DFT results

C2TaTi (space group No. 59) / hybrid DFT (HSE06) / formation energy: -0.9 eV per atom
InScTe2 (space group No. 166) / BEEF-vdW / density of states within about 0.2 eV of the Fermi level: 0.219 states/eV per atom / mean Fermi velocity: 2.032 10⁵ m/s
Ag2H6Sn (space group No. 225) / DFT (PBEsol) / volume: 10 Å³ per atom
Hg4Se2SnTe3 (space group No. 160) / DFT (r2SCAN) / computed band gap: 0.0 eV
Ag2BaSe4Si (space group No. 121), +0.5% (001) biaxial strain / DFT (PBEsol) (remark: doubtful: the gap is so narrow that the bands may be crossed or inverted) / computed band gap: 0.1 eV [lab value: unstrained Ag2BaSe4Si (tetragonal, I-42m): band gap 1.83 eV]
Na2LiI3Br6 (space group C2/m) / AM05 / volume: 37 Å³ per atom
BiGaMg2O6 (space group No. 146) / DFT (r2SCAN) / volume: 11 Å³ per atom
RhCu (space group P4/mmm) / DFT (r2SCAN) / volume: 13 Å³ per atom
K2Pt3Te4 (space group No. 69) / hybrid DFT (HSE06) / computed band gap: 1.3 eV
3R-S2W, at a pressure of 2 GPa / HSE06+D3(BJ) / computed smallest direct gap: 2.582 eV [lab value: S2W (3R, R3m) at ambient pressure: smallest direct gap 2.06 eV (77 K, A exciton transition energy, exciton binding not added)]
F6NO2Pt (space group No. 65) / DFT (PBEsol) / net magnetic moment: 0.1 μB per atom
AsCd2I (space group No. 122), at a pressure of 3 GPa / CAM-B3LYP / computed band gap: 4.0 eV
AlGeV (space group No. 129) / DFT (PBEsol) / formation energy: -0.3 eV per atom
Mg3OsSc2 (space group No. 123) / AM05 / formation energy: -0.2 eV per atom
ordered Mg0.2Hg0.8Se (space group No. 82) / MACE-MPA-0 (machine-learned potential) / elastic constant C44: 20.90 GPa / Poisson's ratio (Hill average): 0.345 / longitudinal speed of sound in a polycrystal: 2.914 km/s / transverse speed of sound in a polycrystal: 1.416 km/s / elastic Debye temperature: 152.0 K
Ag3Pd (space group No. 139) / DFT (PBEsol) / resistivity times mean free path, ρλ (in the basal plane): 10.25 10⁻¹⁶ Ω m² / resistivity times mean free path, ρλ (along c): 9.311 10⁻¹⁶ Ω m²
In4S4SeTe (space group No. 12) / DFT (r2SCAN) / volume: 26 Å³ per atom
ordered MnSe0.125Te0.875 (space group No. 156), fixed Zn8SeTe7 cell / DFT-LDA / density of states within about 0.4 eV of the Fermi level: 0.735 states/eV per atom / spin polarisation near the Fermi level: -68.59 % / largest spin moment on one atom: 4.730 μB
BiGeTe3 (space group No. 148) / r²SCAN+D3(BJ) / formation energy: -0.2 eV per atom
AlCu2GaO4 (space group No. 164), superlattice with 1/1 periodicity / LDA+U / computed band gap: 1.7 eV [lab value: CuAl0.5Ga0.5O2 (alloy, R-3m): band gap 2.84 eV (optical absorption)]
Li4SO3H4 (space group Pm) / PBEsol+D3(BJ) (remark: doubtful: the cell and its end members may not have kept one structure) / energy of mixing from LiOH and LiSH in the Ama2 structure: 30.23 meV/atom
BaInSnZn (space group No. 160) / rev-vdW-DF2 / formation energy: -0.3 eV per atom
SSc2 (space group No. 164), uniaxially strained by +1.2% along [1-100] / TM / density of states within about 0.2 eV of the Fermi level: 1.015 states/eV per atom / mean Fermi velocity: 2.221 10⁵ m/s
I4LiNa2Tl (space group No. 65), +0.5% (010) biaxial strain / DFT-LDA (remark: without LO-TO splitting) / highest zone-center phonon frequency: 206 cm⁻¹
In2NiPd (space group No. 225) / DFT (r2SCAN) / bulk modulus: 135 GPa
MgPSbSi (space group No. 24) / hybrid DFT (HSE06) / density: 3.412 g/cm³ / mean distance to the nearest neighbour: 2.430 Å / lattice constant a: 5.921 Å / lattice constant b: 6.142 Å / lattice constant c: 10.98 Å / mean distance from the Sb site to its 4 nearest neighbours: 2.656 Å
AgAuCa6Ga4 (space group No. 139) / PET-OMat-S (machine-learned potential) / formation energy: -0.5 eV per atom
CdI2-type S2Si, sheared by +2.4% between the [11-20] and [0001] axes / DFT-LDA / computed band gap: 1.2 eV
La2Ni3Ge (space group P-6m2), -1% biaxial strain in the (0001) plane / DFT (r2SCAN) / lowest optical phonon at the zone centre (negative if imaginary): 73.52 cm⁻¹
BiI2LaO2 (space group No. 99) / DFT (PBEsol) / formation energy: -2.0 eV per atom
Mo4N6VZr (space group No. 146) / r²SCAN+SOC / formation energy: -0.7 eV per atom
LuZnGa3 (space group I4mm) / PET-OMAD-S (machine-learned potential) / lowest optical phonon at the zone centre (negative if imaginary): 37.56 cm⁻¹